Simulation summary

formula & symmetry & system & functional & remark & result & observed \\
\hline
W3Ti2Si4 & C2/m & constrained to the W3Zr2Si4 lattice & PBE & - & average DOS within approximately ±0.2 eV of the Fermi level 0.593 states/eV per atom & - \\
PbReSe4 & P3m1 & under 0.5 GPa & LDA & - & average DOS within approximately ±0.2 eV of the Fermi level 0.849 states/eV per atom; spin polarization near the Fermi level 6.50 %; highest spin magnetic moment among all atomic sites 0.520 Bohr magnetons & - \\
AgCuAl2 & P-6m2 & - & r²SCAN+rVV10 & - & average DOS within approximately ±0.2 eV of the Fermi level 0.218 states/eV per atom & - \\
Ni2Ge (dinickel germanide) & P63/mmc & - & PBE & - & average DOS within approximately ±0.2 eV of the Fermi level 0.634 states/eV per atom & - \\
CaF2-type cobalt disilicide & - & (001) biaxial strain, ε = -3% & LDA & - & average DOS within approximately ±0.2 eV of the Fermi level 0.331 states/eV per atom; average Fermi velocity 7.487 10⁵ m/s; ΔE vs. the undeformed cell 17.53 meV per atom; direction-averaged in-plane stress σip (positive for tension) -7.605 GPa & - \\
Ru (ruthenium) & - & +2.25% biaxial (0001) strain at constant perpendicular cell length & WC & - & average DOS within approximately ±0.2 eV of the Fermi level 0.833 states/eV per atom; average Fermi velocity 6.478 10⁵ m/s & - \\
MnCo3 & C2/m & - & LDA & doubtful: the run may have ended in a false, metastable or unconverged electronic or spin state & average DOS within approximately ±0.2 eV of the Fermi level 2.054 states/eV per atom; average Fermi velocity 2.175 10⁵ m/s; highest spin magnetic moment among all atomic sites 0.000 Bohr magnetons & Co0.75Mn0.25 (alloy, Fm-3m): ordered moment 0.6 μB (for Co, average moment) \\
Hf2Rh & I4/mcm & +2% biaxial (100) strain at constant perpendicular cell length & r2SCAN & - & average DOS within approximately ±0.2 eV of the Fermi level 1.040 states/eV per atom; ΔE vs. the undeformed cell 13.00 meV per atom; direction-averaged in-plane stress σip (positive for tension) 5.492 GPa & - \\
Bi2RuFeO6 & R3 & - & PBEsol & - & average DOS within approximately ±0.2 eV of the Fermi level 0.695 states/eV per atom; spin polarization near the Fermi level 15.14 %; highest spin magnetic moment among all atomic sites 3.598 Bohr magnetons & - \\
YPd3 & Pm-3m & constrained to the YAl3 lattice & PBEsol & - & average DOS within approximately ±0.2 eV of the Fermi level 0.535 states/eV per atom; average Fermi velocity 4.247 10⁵ m/s; polycrystalline shear modulus in the Voigt-Reuss-Hill approximation 41.05 GPa; Young's modulus E in the Hill approximation 104.6 GPa; elastic modulus C11 120.9 GPa; elastic modulus C12 55.44 GPa & - \\
CdHgTe2 & P-6m2 & under 2 GPa & LDA & doubtful & average DOS within approximately ±0.2 eV of the Fermi level 0.270 states/eV per atom & - \\
Ti2GaAl & P4/mmm & (001) biaxial strain, ε = +2.25% & r2SCAN & - & average DOS within approximately ±0.2 eV of the Fermi level 0.766 states/eV per atom; ΔE vs. the undeformed cell 8.576 meV per atom; direction-averaged in-plane stress σip (positive for tension) 3.956 GPa & - \\
Pt2SSe3 & P3m1 & - & r2SCAN & doubtful & average DOS within approximately ±0.2 eV of the Fermi level 0.152 states/eV per atom & - \\
RhCo & R-3m & uniaxial strain ε = +2% along [1-100] & PBE & - & average DOS within approximately ±0.2 eV of the Fermi level 1.489 states/eV per atom; average Fermi velocity 3.603 10⁵ m/s; spin polarization near the Fermi level -21.69 %; highest spin magnetic moment among all atomic sites 1.827 Bohr magnetons & - \\
C40 TaSi2 & P6422 & -2.25% biaxial strain in the (11-20) plane & PBEsol & - & average DOS within approximately ±0.2 eV of the Fermi level 0.315 states/eV per atom; ΔE vs. the undeformed cell 23.55 meV per atom; direction-averaged in-plane stress σip (positive for tension) -12.26 GPa & - \\
body-centered cubic lithium & - & - & PBEsol & - & average DOS within approximately ±0.2 eV of the Fermi level 0.474 states/eV per atom; average Fermi velocity 8.413 10⁵ m/s & - \\